{"formula": "GeC₂O₆", "sg": "C2", "xc": "PBE", "volume [Å³/atom]": 9}
{"formula": "TiTa₂Al₉", "sg": "Fmmm", "case": "(001) in-plane biaxial strain of +1.5%", "xc": "PET-OMat-S (machine-learned potential)", "remark": "without LO-TO splitting", "highest zone-center phonon frequency [cm-1]": 353}
{"formula": "manganese germanium nitride", "sg": "P3m1", "case": "(0001) in-plane biaxial strain of +1%", "xc": "PBEsol", "remark": "not the ground state", "net magnetic moment [μB/atom]": 0.6}
{"formula": "3R-tungsten(IV) sulfide", "sg": "R3m", "case": "(0001) in-plane biaxial strain of -0.75%", "xc": "r2SCAN+D3(BJ)", "lowest optical phonon at the zone centre (negative if imaginary) [cm⁻¹]": 302.0, "mean electronic relative permittivity": 10.69, "long-wavelength refractive index (mean over directions)": 3.269, "birefringence (extraordinary less ordinary index)": -1.254, "expt.": "WS2 (P63/mmc): size of the birefringence 1.31 (roughly, optically negative, for light of 1,550 nm, by spectroscopic ellipsometry, on exfoliated multilayer flakes); unstrained WS2 (3R, R3m): electronic permittivity 19 (in the basal plane, 298 K, derived from reflectance at 0.83 um); unstrained WS2 (layered, uniaxial, P63/mmc): refractive index 2.44 (at 1550 nm, along c, spectroscopic ellipsometry)"}
{"formula": "Mn₃Al", "sg": "Fm3̄m", "xc": "PBE", "remark": "not the ground state", "volume [Å³/atom]": 12}
{"formula": "4H-zinc(II) sulfide", "sg": "P6₃mc", "case": "(0001) in-plane biaxial strain of +1.5%", "xc": "LDA", "hole mass (harmonic mean over directions) [m_e]": 0.361, "mean in-plane stress, positive in tension [GPa]": 2.477, "expt.": "unstrained ZnS (phase not stated): hole mass 0.58 m_e"}
{"formula": "PtNi₂GeSi₂", "sg": "Pmm2", "case": "P = 16 GPa", "xc": "PBE", "calculated band gap [eV]": 0.0}
{"formula": "Ti₂IrPdSi₄", "sg": "Pm", "case": "(001) in-plane biaxial strain of -3%", "xc": "r²SCAN", "volume [Å³/atom]": 14}
{"formula": "WMoN₂", "sg": "P3̄m1", "case": "(0001) in-plane biaxial strain of -2%", "xc": "PET-OMat-S (machine-learned potential)", "volume [Å³/atom]": 10}
{"formula": "Eu₂MnZn₄", "sg": "P4/nmm", "xc": "PBE+U", "largest spin moment on one atom [μB]": 6.760}
{"formula": "In₃PAs₂", "sg": "Imm2", "xc": "PW91", "calculated band gap [eV]": 0.0, "expt.": "In3PAs2 (alloy, F-43m): band gap 0.7 eV (0 K, transmission edge and photoluminescence)"}
{"formula": "MnRu₂CoGe₂", "sg": "P3m1", "xc": "SevenNet-l3i5 (machine-learned potential)", "bulk modulus [GPa]": 199}